Benchmark for cubic CuTi2S4

Lattice constant a
- calculated, DFT-PBE: 10.02 Å
- calculated, DFT (r2SCAN): 9.979 Å
- experiment: 9.994 Å (spinel)
- experiment: 10.006 Å (293 K, diffraction)

Volume
- calculated, DFT-PBE: 17.96 Å³/atom
- calculated, PET-OMat-S (machine-learned potential): 17.93 Å³/atom
- calculated, MACE-MPA-0 (machine-learned potential): 18.07 Å³/atom
- calculated, AM05: 17.36 Å³/atom
- calculated, DFT-PBEsol: 17.27 Å³/atom
- calculated, r2SCAN+rVV10: 17.57 Å³/atom
- calculated, DFT (r2SCAN): 17.76 Å³/atom
- calculated, GFN1-xTB (tight binding): 17.86 Å³/atom
- calculated, DFT (LDA): 16.74 Å³/atom
- experiment: 17.89 Å³/atom (293 K, diffraction)

Band gap
- calculated, HSEsol: 0.00 eV
- calculated, DFT (r2SCAN): 0.00 eV
- calculated, hybrid DFT (HSE06): 0.00 eV
- calculated, DFT-PBEsol: 0.00 eV
- calculated, DFT (LDA): 0.00 eV
- calculated, AM05: 0.00 eV
- calculated, r2SCAN+rVV10: 0.00 eV
- calculated, DFT-PBE: 0.00 eV
- calculated, GFN1-xTB (tight binding): 0.00 eV
- experiment: 0 eV (spinel, metallic, no gap)